According to DFT-HSE06, Zn3AsI3 (space group Pm) has a calculated energy band gap of 2.51 eV. At the DFT-HSE06 level, BaBeZnAs₂ (space group P4/nmm) shows a calculated energy band gap of 0.65 eV. At the DFT-HSE06 level, RbCu₂VS₄ (space group Ama2) shows a calculated energy band gap of 2.12 eV. Experiment gives RbCu2VS4 (Ama2) a band gap of 1.45 eV (optical measurement). According to DFT-r2SCAN, LiAlSi₂O₆ (space group P1) has a calculated energy band gap of 5.69 eV.